compound; space group; case; theory; cell volume per atom [Å^3/atom]; experiment
TaNbCo4In2; P4/mmm; -; r2SCAN; 14.4; -
chalcopyrite TlAgS2; -; -; HSE06; 25.8; -
Hf2Fe3Co3Si4; P6/mmm; -; r2SCAN; 12.8; -
Ca6Ni23; Fm-3m; -; r2SCAN; 13.9; -
Fe2O(PO4); No. 15; -; PBE+U; 11.6; volume = 11.10 Å³/atom (diffraction)
RbSc2SbS5; No. 69; -; r2SCAN; 24.8; -
FeV(BO3)2; No. 148; -; PBE; 9.2; -
CsSm2CuSe4; No. 63; -; PBE; 28.8; volume = 27.88 Å³/atom (diffraction)
Rb2OsO4; C2/m; -; r2SCAN; 19.2; -
ZnFe2TcO6; No. 155; -; r2SCAN; 10.3; -
Ba4Ta2O9; No. 176; -; r2SCAN; 17.7; volume = 17.83 Å³/atom (diffraction)
LiCoAs; No. 189; -; r2SCAN; 13.2; -
Sc2NbNi2C5; No. 139; -; r2SCAN; 10.3; -
SrCoN; Cmcm; -; r2SCAN; 18.8; -
CaSn; No. 221; -; PBE; 29.0; -
InTaS3I; Pmmn; -; r²SCAN+rVV10; 27.6; -
Cr2CClF; No. 10; -; r²SCAN+rVV10; 12.8; -
IrTeCl; Pnma; -; r²SCAN+D4; 23.0; -
K2LiOsO6; No. 42; -; r2SCAN; 13.2; -
LiYS2; No. 166; -; r²SCANh; 20.4; -
K3CaHP2O8; No. 12; -; r2SCAN; 13.9; -
AgMnCl3; No. 161; -; r2SCAN; 22.1; -
BaAu2SnS5; C2221; -; r2SCAN; 24.8; -
beta-pentalithium aluminate; -; -; PBE; 9.5; volume = 9.36 Å³/atom (diffraction)
Heusler Cu2ZrAl; -; -; r2SCAN; 14.9; -
U2O3(AsO4)2; No. 139; ISPIN = 1; r2SCAN; 20.1; -
ordered Sn0.5Ge0.5S; No. 160; -; optB86b-vdW; 22.3; -
PtTiO4; No. 74; -; r2SCAN; 12.8; -
rubidium germanium iodide (RbGeI3); No. 33; -; r²SCAN+rVV10; 40.6; RbGeI3 (Pm-3m): volume = 43.07 Å³/atom (diffraction)
Ni5Ta2S10; No. 10; -; PBE; 21.1; -
bismuth sulfoiodide (BiSI); No. 216; -; r²SCAN+rVV10; 36.7; BiSI (Pnma): volume = 29.62 Å³/atom (diffraction)
Rb2Tl8S5; No. 1; -; PBEsol; 29.7; -